{"compound": "CaAl2Te4", "space_group": "P4/nbm", "system": "-1% biaxial strain in the (001) plane", "method": "r²SCAN", "calculated VBM–CBM gap [eV]": 1.71}
{"compound": "CrTiSi3C5", "space_group": "P3m1", "method": "PBEsol", "remark": "without LO-TO splitting", "highest-frequency Γ mode without LO–TO splitting [cm^-1]": 815}
{"compound": "Y2AsPSe8", "space_group": "C2", "method": "rVV10", "lowest ω_opt(Γ) (< 0 if imaginary) [cm^-1]": 41.02}
{"compound": "HfZr3C", "space_group": "Pm-3m", "method": "PBEsol", "N(E) within ~0.2 eV of E_F [states/eV per atom]": 1.113, "G_H [GPa]": 63.67, "E_VRH [GPa]": 165.6, "elastic modulus C11 [GPa]": 225.5, "elastic modulus C12 [GPa]": 94.61, "elastic modulus C44 [GPa]": 62.50}
{"compound": "Li3NbS3Te", "space_group": "R3m", "system": "-1% biaxial strain in the (0001) plane", "method": "PET-OMat-S (machine-learned potential)", "strain energy [meV per atom]": 0.281, "average in-plane normal stress (+ tensile, − compressive) [GPa]": -0.149}
{"compound": "Pd3Se2", "space_group": "R32", "system": "at 10 GPa", "method": "PBEsol", "N(E) within ~0.2 eV of E_F [states/eV per atom]": 0.322}
{"compound": "VW2N3", "space_group": "P-62c", "method": "SCAN+rVV10", "remark": "doubtful: it includes the strain energy of another functional's geometry", "ΔE_f [eV/atom]": -0.65}
{"compound": "W2Ru2CN", "space_group": "Pm", "method": "r²SCAN", "calculated VBM–CBM gap [eV]": 0.00}
{"compound": "M-YTaO4", "method": "HSE06", "calculated smallest direct gap [eV]": 5.913, "measured": "band gap 5.0 eV (transmittance)"}
{"compound": "Sc2ZrO", "space_group": "P63/mmc", "method": "PBEsol+U", "volume [A^3/atom]": 16.8}
{"compound": "ScPdCuSn", "space_group": "F-43m", "method": "HSE06", "N(E) within ~0.2 eV of E_F [states/eV per atom]": 0.262, "Fermi velocity averaged over the Fermi surface [10⁵ m/s]": 6.466, "G_H [GPa]": 35.09, "E_VRH [GPa]": 95.90, "elastic modulus C11 [GPa]": 135.5, "elastic modulus C12 [GPa]": 111.8}
{"compound": "Ga2BiSbSe8", "space_group": "Cmmm", "method": "r²SCAN", "N(E) within ~0.4 eV of E_F [states/eV per atom]": 0.667}